compound	symmetry	method	V/N [Å3/atom]	experiment
CrOCl	#59	r2SCAN+rVV10	15.7	-
ordered ZnGa₁.₅Al₀.₅In	#12	GGA-PBEsol	18.6	-
ordered In₀.₇Ga₀.₁Al₀.₂P₀.₈Sb₀.₂	#6	r2SCAN meta-GGA	25.7	-
Pd₂AgSn₄	#166	GGA-PBEsol	21.6	-
Sr₄Ag	#43	PET-OMAD-S (machine-learned potential)	46.8	-
SiS₂	#33	GAM	22.6	SiS2 (I-42d): volume 21.34 Å³/atom (diffraction)
BaSr₂O₃	#71	r2SCAN+D4	18.4	-
CsTlTaCl6	P3m1	DFT-LDA	25.4	-